[DFT (PBEsol)] monoclinic Cu₃AlRh₂O₆ [C2/m, No. 12]: static k value = 11.2
[r2SCAN meta-GGA] fcc Li, (110) biaxial strain, ε = +2.4% (remark: doubtful): energy relative to the unstrained structure = 1.412 meV/atom
[DFT (PBEsol)] rhombohedral KNbO₃ [R3m, No. 160], (0001) biaxial strain, ε = -2.25%: lattice constant a = 5.529 Å, c lattice constant = 7.054 Å, ρ_calc = 4.801 g/cc, mean distance to the closest neighbouring atom = 2.074 Å, shortest O–neighbor distance in the first coordination shell = 1.902 Å, longest O bond length in the first coordination shell = 2.071 Å; vs experiment: unstrained KNbO3 (perovskite type): density = 4.62 g/cm³ (X-ray cell volume)
[GFN1-xTB (tight binding)] wurtzite BN, 7.5 GPa: direction-averaged hole mass mh (harmonic mean) = 0.974 m_e
[PBE0] rocksalt PbSe, (111) biaxial strain, ε = -0.5%: calculated smallest direct gap = 1.331 eV; vs experiment: unstrained PbSe (rocksalt, Fm-3m): smallest direct gap = 0.29 eV (300 K)
[GLLB-SC] zincblende AlP [F4̄3m, No. 216], uniaxial [001] strain of -2%: direction-averaged hole mass mh (harmonic mean) = 0.390 m_e
[PET-OMat-S (machine-learned potential)] blue gold (AuIn₂), (001) biaxial strain, ε = +0.8%: cell volume per atom = 24.7 Å³/atom; vs experiment: unstrained AuIn2 (Fm-3m): volume = 22.91 Å³/atom (diffraction)
[GW (G₀W₀@PBE)] ZnO [F-43m], +2% biaxial strain in the (001) plane, other dimensions held: calculated energy band gap = 1.65 eV; vs experiment: unstrained ZnO (zinc blende, F-43m): band gap = 3.27 eV
[DFT (PBEsol)] MoP [P-6m2], +3% biaxial strain in the (10-10) plane: cell volume per atom = 14.6 Å³/atom; vs experiment: unstrained MoP (P-6m2): volume = 14.35 Å³/atom (diffraction)
[rev-vdW-DF2] α-Ta₂C (remark: without LO-TO splitting): highest phonon wavenumber at q = 0 (without LO–TO splitting) = 652 cm^-1
[WC] half-Heusler TiNiSn: me* = 0.76 m_e; vs experiment: electron mass = 1.9 m_e (half-Heusler, polycrystal, 1.3e+19 carriers per cm³, 298 K, density-of-states, derived from Seebeck coefficient and carrier density, minor Ti6Sn5 and Sn phases, Seebeck and Hall)
[PET-OMAD-S+D3(BJ) (machine-learned potential)] orthorhombic YSc₂InN₄ [Cmmm, No. 65]: arithmetic mean of the Voigt and Reuss shear moduli = 123.2 GPa, Young's modulus (Voigt–Reuss–Hill average) = 305.0 GPa, Poisson's ratio (Hill) = 0.238, longitudinal wave velocity of the polycrystalline aggregate = 7.704 km s⁻¹, vt (polycrystal) = 4.519 km s⁻¹, θD^el = 650.9 K
[r2SCAN meta-GGA] rock-salt LaS [Fm-3m]: D(E) averaged from about 0.2 eV below to about 0.2 eV above EF = 0.551 states/eV per atom, ⟨vF⟩ = 7.277 10⁵ m/s, arithmetic mean of the Voigt and Reuss shear moduli = 42.75 GPa, Young's modulus (Voigt–Reuss–Hill average) = 109.8 GPa, second-order elastic constant C11 = 201.4 GPa, second-order elastic constant C12 = 26.35 GPa
[LDA+U] wurtzite ZnS [P6₃mc, No. 186]: bulk modulus = 87 GPa; vs experiment: bulk modulus = 80 GPa (energy-dispersive x-ray diffraction in a diamond anvil cell)
[EAM (force field)] B2 MgAg [Pm-3m], at 5 GPa: cell volume per atom = 18.6 Å³/atom; vs experiment: MgAg (Pm-3m) at ambient pressure: volume = 17.64 Å³/atom (diffraction)
[DFT (PBEsol)] trigonal ordered InP₀.₅Sb₀.₅ [P3m1, No. 156]: cell volume per atom = 29.8 Å³/atom
[DFT (PBEsol)] cubic Ru₃Mo [Pm3̄m, No. 221]: D(E) averaged from about 0.2 eV below to about 0.2 eV above EF = 0.868 states/eV per atom, arithmetic mean of the Voigt and Reuss shear moduli = 178.2 GPa, Young's modulus (Voigt–Reuss–Hill average) = 452.3 GPa, direction-averaged Drude plasma frequency = 7.928 eV, direction-averaged resistivity scaling figure of merit (ρ0λ) = 5.232 10⁻¹⁶ Ω m², Poisson's ratio (Hill) = 0.269
[DFT (PBEsol)] orthorhombic Ga [Cmce, No. 64], uniaxial [100] strain of -0.5%: cell volume per atom = 19.1 Å³/atom; vs experiment: unstrained Ga (Cmce): volume = 19.59 Å³/atom (diffraction)
[DFT (PBEsol)] TiAl2 [Cmcm]: cell volume per atom = 15.8 Å³/atom; vs experiment: TiAl2 (Cmmm): volume = 16.09 Å³/atom (diffraction)
[DFT (PBEsol)] rhombohedral K₄CdSb₂ [R3̄m, No. 166]: cell volume per atom = 43.0 Å³/atom
[DFT (PBEsol)] trigonal Li₂F [P3̄m1, No. 164]: ρ × λ parallel to the c axis = 214.8 10⁻¹⁶ Ω m²
[DFT (PBEsol)] Cu3Au-type PtCu₃, uniaxial [001] strain of -1.2%: lowest optical-branch frequency at the BZ center (negative for an imaginary mode) = 141.2 cm^-1
[DFT (PBEsol)] rhombohedral TiTaGe₂ [R3̄m, No. 166]: electrical resistivity at 300 K = 50.3 μΩ-cm
[vdW-DF-cx] tetragonal ordered Ge₀.₅Si₀.₅C [P4̄m2, No. 115], uniaxial [001] strain of -0.5%: cell volume per atom = 11.3 Å³/atom